According to PBE+D3, InAl<sub>3</sub>AsPSb<sub>2</sub> (Pmm2) has a computed widest gap near the Fermi level of 0.606 eV and a computed gap between filled and empty levels of 0.606 eV.
At the GGA-PBE level, CuBi<sub>2</sub> (I4/mcm) shows a computed band gap of 0.00 eV.
According to r²SCAN, a two-dimensional crystal of BiTeCl (bismuth tellurium chloride) (P6<sub>3</sub>mc) (number of layers: 3) has a computed smallest direct gap of 0.560 eV. In experiments on bulk BiTeCl (polar hexagonal layered, P63mc), the band gap is 0.7 eV (optical spectroscopy).
According to GGA-PBE, a neutral In vacancy (site 1 of 2) in ScIn2GaO6 (R3) (40-atom cell) has a net spin moment of the cell of 3 μB and a largest spin moment on one atom of 0.533 μB.
At the GGA-PBEsol level, Mg<sub>2</sub>Hg(100) (Pnma) (slab thickness = 9.2 Å) shows a density of states within about 0.2 eV of the Fermi level of 0.354 states/eV per atom.
According to GGA-PBEsol, Pb<sub>2</sub>CGe (R3m) has a volume of 21.2 Å³ per atom.
According to HSE, α-stannous sulfide(010) (slab thickness = 10.1 Å) has an ionization potential of 5.44 eV. As measured, SnS (Pnma) has an ionisation energy of 4.71 eV (single crystal, 300 K, XPS).
According to GGA-PBE, LaIrNiAs<sub>2</sub>(100) (P4/nmm) (slab thickness = 4.4 Å) has a density of states within about 0.2 eV of the Fermi level of 0.579 states/eV per atom.